Simulation summary

Co2FeNi (space group P4/mmm, No. 123), Cu-for-Fe substitution (CuFe), 25% Cu doping by PW91 → density of states within about 0.4 eV of the Fermi level 1.068 states/eV per atom, spin polarisation near the Fermi level -51.47 %, net spin moment of the cell 22.67 μB, largest spin moment on one atom 2.602 μB
D03 Fe3Ga (110), slab thickness = 8.0 Å by DFT-LDA → computed band gap 0.00 eV
ordered Na0.5Li0.5CrO2 (space group P-1, No. 2) by GGA-PBE → lattice constant a 2.932 Å, lattice constant b 5.147 Å, lattice constant c 5.407 Å
CW2 (space group Pbcn, No. 60) by GGA-PBEsol → formation energy -0.10 eV/atom; vs measured: CW2 (phase not stated): formation enthalpy -6.3 kcal/mol (298 K, combustion calorimetry)
Sc6In2GaN9 (space group P-31m) by GGA-PBE → lattice constant a 5.590 Å, lattice constant c 7.775 Å
Pt, (001) slab, ~10 Å thick, outermost Pt replaced by Ni by GGA-PBE → mean distance to the nearest neighbour 2.595 Å, height between the outermost atoms 7.259 Å, distance from a replaced site to the nearest atom of the rest of the film 2.543 Å
InN3ScY (11-20) (space group P3m1, No. 156), slab thickness = 6.7 Å by HSE → computed band gap 1.80 eV
O7ScSi2Y (space group C2, No. 5), neutral Si vacancy defect (VSi), 33-atom simulation cell by r²SCAN (remark: doubtful: the run may have ended in a false, metastable or unconverged electronic or spin state) → net spin moment of the cell 4 μB, largest spin moment on one atom 1.302 μB
Ni3Cu3Al2 (space group R-3m), (11-20) surface, 4.1 Å film by r²SCAN+rVV10 → density of states within about 0.2 eV of the Fermi level 0.719 states/eV per atom
GaIn2SSe2 (space group Cm, No. 8) by PBE+D3(BJ) → hole mass (harmonic mean over directions) 0.215 m_e
ordered Ba2ScTa0.5Nb0.5O6 (space group I4/mmm, No. 139) by revPBE (remark: doubtful: it includes the strain energy of another functional's geometry) → formation energy -3.01 eV/atom
Mo2Si8TaW (010) (space group Cmm2, No. 35), slab thickness = 7.9 Å by GGA-PBEsol → surface energy 2.48 J/m2
AlLu4NbO10 (space group Cc, No. 9) by GGA-PBE → lattice constant a 14.86 Å, lattice constant b 6.854 Å, lattice constant c 10.64 Å
InBiPCl (space group R3m) by SevenNet-l3i5+D3(BJ) (machine-learned potential) → formation energy -0.41 eV/atom
Cu (110), slab thickness = 7.5 Å by GGA-PBEsol → mean distance to the nearest neighbour 2.453 Å, distance between the film's outermost nuclei 6.125 Å, shortest distance between two atoms 2.451 Å
4H-Ge (space group P63/mmc), B substituting for Ge (site 2 of 2), 1 in 32 by GGA-PBE → lattice constant a 4.017 Å, lattice constant c 13.23 Å, mean distance from the doped site to its 4 nearest neighbours 2.187 Å, change in volume per atom -3.636 %
PdCdO3 (space group Cc) by SevenNet-l3i5+D3(BJ) (machine-learned potential) (remark: without LO-TO splitting) → highest zone-center phonon frequency 602 cm-1
WS2 (space group P63/mmc), sheet, 3 layers by HSE06@PBE → ionization energy 5.32 eV; vs measured: WS2 (R3m): ionisation energy 5.74 eV (film, 1 layer)
wurtzite CdO (10-10), slab thickness = 6.3 Å by MACE-MPA-0+D3(BJ) (machine-learned potential) → surface energy 0.89 J/m2; vs measured: CdO (Fm-3m): mean surface energy 0.5 J/m² (rough surface enthalpy from heat of dissolution of powder, heat of solution calorimetry)
ordered SnSSe0.5Te0.5 (space group P3m1, No. 156), Sb-for-Te substitution (SbTe), (0001) biaxial strain ε_∥ = -0.75% (ordered-cell indexing), 1 of 4 sublattice sites by r²SCAN+rVV10 → density of states within about 0.4 eV of the Fermi level 0.232 states/eV per atom
S2ScSe2V (space group P3m1, No. 156), Br-for-S substitution (Br(S)) (next to 3 V), site fraction 1/8 by PBE+D3(BJ) → lattice constant a 3.337 Å, lattice constant c 12.63 Å, mean distance from the doped site to its 3 nearest neighbours 2.579 Å, change in volume per atom 1.711 %
2H-WSe2 (space group P63/mmc), neutral Se interstitial, under +2.4% of biaxial strain in the (0001) plane, 24-atom cell by PBE+D3(BJ) → largest shift of a host atom 0.309 Å
Al2GaIn3N6 (space group Cm, No. 8) by GGA-PBEsol → hole mass (harmonic mean over directions) 0.389 m_e, energy of mixing from InGaN2 and InAlN2 in the Cm structure -4.045 meV/atom
AlBiLaO6Sc (space group R3, No. 146), Sn-for-Al substitution (SnAl), site fraction 1/4 by GGA-PBE → lattice constant a 5.843 Å, lattice constant c 14.01 Å, mean distance from the doped site to its 6 nearest neighbours 2.082 Å, change in volume per atom 3.114 %